HSE06@PBE predicts that the (010) facet of PbSnS2 in #38 (10.3 Å film) has a calculated band gap of 1.53 eV. As measured, bulk PbSnS2 (Pnma) has an optical gap of 1.05 eV. PET-MAD-S 1.6 (machine-learned potential) predicts that neutral antisite Se on the Te sublattice (Se_Te) (site 1 of 3) in W4Se5Te3 in #1 (24-atom cell, from the pure elements) (remark: doubtful: it includes the strain energy of another functional's geometry) has a formation energy of -0.78 eV. DFT (PBE) gives AuIn2Sn2 in #12 a volume of 25.7 Å³ per atom. DFT (PBEsol) gives the (110) surface of rock-salt CdS in Fm-3m (17.2 Å film) a surface energy of 0.72 J/m². MACE-MPA-0 (machine-learned potential) predicts that YScTa2O8 in #1 has a volume of 12.2 Å³ per atom. DFT (PBE) predicts that Au substituting for Ag (next to 10 Ag and 2 Al) in AgAl in P2/m (1 in 16) has a substitution energy of -0.27 eV. DFT (PBE) predicts that NaLiSeS in #156 (remark: doubtful: the cell and its end members may not have kept one structure) has an energy of mixing from NaLiS2 and NaLiSe2 in the P3m1 structure of 11.81 meV/atom. DFT (r2SCAN) gives ZrTi2N3 in P-3m1 a lattice constant a of 3.087 Å, a lattice constant c of 7.548 Å, a density of 6.105 g/cm³, a mean distance to the nearest neighbour of 2.164 Å and a shortest distance between two atoms of 2.145 Å. DFT (PBEsol) gives N substituting for O in LiIO3 in P63 (16.7% N) a net spin moment of the cell of 1 μB and a largest spin moment on one atom of 0.523 μB. MACE-MPA-0 (machine-learned potential) predicts that LaSi2TaO8 in #119 has a lowest optical phonon at the zone centre (negative if imaginary) of 110.5 cm⁻¹. DFT (PBEsol) gives AlGa3O6 in #8 a volume of 10.2 Å³ per atom. DFT (PBE) predicts that Fe2GaAs in #4 (remark: doubtful: it includes the strain energy of another functional's geometry) has a formation energy of -0.01 eV per atom. HSE06@PBE gives a (001) film of CaCl2 (about 10 Å thick, with Mg for the outermost Ca) a calculated band gap of 6.39 eV. PET-OMat-S (machine-learned potential) predicts that SnSi3 in R3m has a formation energy of 0.14 eV per atom. DFT (PBE) gives CdZnSnO4 in #26 a lattice constant a of 3.283 Å, a lattice constant b of 5.276 Å, a lattice constant c of 10.79 Å, a density of 6.410 g/cm³, a mean distance to the nearest neighbour of 2.022 Å and a mean distance from Cd to its 6 nearest neighbours of 2.369 Å. DFT (PBE) predicts that a neutral missing N atom (V_N) (site 1 of 4) in AlB5N6 in #146 (48-atom cell, from the pure elements) (remark: doubtful: it includes the strain energy of another functional's geometry) has a formation energy of 7.35 eV. PET-OMat-S (machine-learned potential) predicts that the (11-20) surface of Co2NiSi6 in P-3m1 (7.5 Å film) has a surface energy of 1.53 J/m². PET-OMat-S (machine-learned potential) predicts that a neutral missing Se atom (V_Se) in a sheet of TiSSe (36-atom cell, from the pure elements) has a formation energy of 1.15 eV. BKS (force field) gives SiO2 in I41/amd a volume of 8.2 Å³ per atom. Experimentally, SiO2 (P3221) has a volume of 13.03 Å³/atom (diffraction). optB88-vdW predicts that HfZr2N3 in #12 has a density of states within about 0.4 eV of the Fermi level of 0.313 states/eV per atom. DFT (r2SCAN) predicts that neutral antisite W on the Mo sublattice (W_Mo) (next to 5 Ge and 5 Si) in WMo3Ge4Si4 in #99 (24-atom cell, from the pure elements) has a formation energy of 0.57 eV. SevenNet-l3i5 (machine-learned potential) gives FeNi2 in I4/mmm a bulk modulus of 222 GPa. DFT (r2SCAN) predicts that y-yttrium disilicate has a calculated widest gap near the Fermi level of 5.997 eV and a calculated gap between filled and empty levels of 5.997 eV. DFT (PBEsol) gives hafnium silicate in #109 a density of 7.395 g/cm³, a mean distance to the nearest neighbour of 1.808 Å, a lattice constant a of 6.381 Å, a lattice constant c of 5.968 Å and a mean distance from Hf to its 6 nearest neighbours of 2.050 Å. Experimentally, HfSiO4 (phase not stated) has a density of 6.97 g/cm³. PBE0@PBE gives the (11-20) facet of K4ZnAs2 in #166 (8.5 Å film) an electron affinity of 2.16 eV. DFT (PBEsol) gives the (101) surface of Pt3Al in I4/mcm (6.7 Å film) a calculated band gap of 0.00 eV. DFT (r2SCAN) gives the (100) facet of TaMoN in #129 (4.6 Å film) (remark: doubtful: it includes the strain energy of another functional's geometry) a surface energy of 3.36 J/m². HSE06@PBE gives Au substituting for Be in BeF2 in P6222 (1 in 9) a calculated gap between filled and empty levels of 2.934 eV, a net spin moment of the cell of 1 μB and a largest spin moment on one atom of 0.633 μB. DFT-LDA predicts that a 2D sheet of ScNbN2Br2 in #25 (1 layer) has a hole mass (harmonic mean over directions) of 0.236 m_e. DFT-LDA predicts that a 2D sheet of AgPb4O4Cl in #85 (1 layer) has an ionization energy of 5.52 eV. DFT (r2SCAN) predicts that the (100) surface of WRuN in P4/nmm (4.2 Å film) has a density of states within about 0.2 eV of the Fermi level of 0.627 states/eV per atom. HSE06@PBE predicts that the (110) facet of Pb2MgSeTe2 in #107 (6.3 Å film) has a calculated band gap of 1.11 eV.